Compound; Space group; Case; Functional; Remark; Result; measured
InAuAgCa; F-43m; -; HISS; -; mean atomic volume 21.5 Å3/atom; -
ordered Cd0.5Zn0.5S0.5Se0.5; Pm; -; DD-r2SCANH; -; theoretical bandgap 2.50 eV; Cd0.5Zn0.5S0.5Se0.5 (wurtzite, P63mc): band gap 2.43 eV (film, 300 K, optical transmission)
hexagonal YSi2; -; uniaxially strained by +3.6% along [1-100]; GGA-PBEsol; doubtful; strain-induced change in total energy -6.353 meV atom⁻¹; -
Rb3KSe2; P-4m2; -; HSE; -; "theoretical minimum direct energy gap 2.743 eV; hole effective mass m_h* harmonically averaged over directions 2.540 m0"; -
Ba2ScBiO6; Fm-3m; -; revM06; -; theoretical minimum direct energy gap 5.608 eV; -
NiSr2BaO4; C2/c; under 5 GPa; r2SCAN+rVV10; -; highest spin magnetic moment among all atomic sites 1.362 μB; -
IrAg7; Fm-3m; +3% biaxial strain in the (001) plane; HSE; without LO-TO splitting; highest Γ-point phonon frequency 175 cm^-1; -
CrVO4-type InPO4; Cmcm; -; r²SCAN; -; formation energy per atom -2.30 eV/atom; -
Pd3TeS3Se2; P3m1; -; r2SCAN+D3(BJ); -; mean atomic volume 19.0 Å3/atom; -
GaMnV; I4mm; -; MN15-L; -; "density of states within about 0.2 eV of the Fermi energy 0.929 states/eV per atom; Fermi velocity averaged over the Fermi surface 2.481 10⁵ m/s"; -
B3 MgTe; -; under biaxial strain of +1.6% in the (001) plane; PBEsol on HSE06 bands + SOC; -; "electron mobility (directional average, 300 K) 429.4 cm²/Vs; directionally averaged electron mobility in the plane of the applied strain at T = 300 K 430.6 cm²/Vs; electron mobility μ_e normal to the strain plane at 300 K 427.0 cm²/Vs; direction-averaged hole drift mobility at 300 K 39.00 cm²/Vs; average hole mobility in the strained plane at 300 K 33.73 cm²/Vs; hole mobility μ_h normal to the plane of strain at 300 K 49.56 cm²/Vs"; -
Ge2RuNbO6; R3; -; GGA-PBEsol; -; total magnetic moment per atom 0.00 μB/atom; -
Pb2ZnZr; P4/mmm; under 1.5 GPa; HSE; -; theoretical bandgap 0.00 eV; -
Ti3Nb2Pd; P4/mmm; -; LDA (VWN); -; theoretical bandgap 0.00 eV; -
Mg2Al2Te4Se; P-3m1; +0.5% uniaxial strain along [1-100]; PET-OMAD-S+D3(BJ) (machine-learned potential); -; mean atomic volume 26.7 Å3/atom; -
ScRu2Ga; Fm-3m; -; GGA-PBEsol; -; mean atomic volume 14.5 Å3/atom; -